Computed values

Zn2GeS4 [I-42m], (101) facet / r2SCAN meta-GGA / IP: 6.54 eV
Zn2AsI [I-42d] / phonons at Γ and the response to a field (r2SCAN) / AMSET input static dielectric constant ε0: 12.7 / effective polar phonon energy: 15 meV
GaTa4Te4Se4 [F-43m] / r2SCAN+rVV10 / mean atomic volume: 24.9 Å^3/atom [observed: volume = 24.51 Å³/atom (295 K, diffraction)]
alpha-La2W2O9, (100) facet / r2SCAN meta-GGA / IP: 7.38 eV
In2GeS [I-42d], temperature: 600, carriers: holes, doping: 19 / r2SCAN meta-GGA / thermoelectric power factor (PF) anisotropy ratio, best/worst axis, with hole doping optimized for the best axis (AMSET, T = 600 K): 1.3 / maximum p-type thermoelectric figure of merit at 600 K (assumed κL): 1.23 / hole deformation potential: 1.0 eV / high-frequency dielectric constant used as input to AMSET: 11.9
Zn5In2Te8 [I-4m2] / strained cells' stresses (r2SCAN+rVV10) / longitudinal modulus M passed to AMSET: 70 GPa
SrPd2Al5 [P4mm] / Meep, on r2SCAN / photomask dense-line image contrast: 94.5 % / reticle-induced offset in best focus between two pitches: 14.7 nm
Al9Si2O16(BO3) [Cm] / r2SCAN0 (remark: without LO-TO splitting) / ω_max(Γ): 1398 cm⁻¹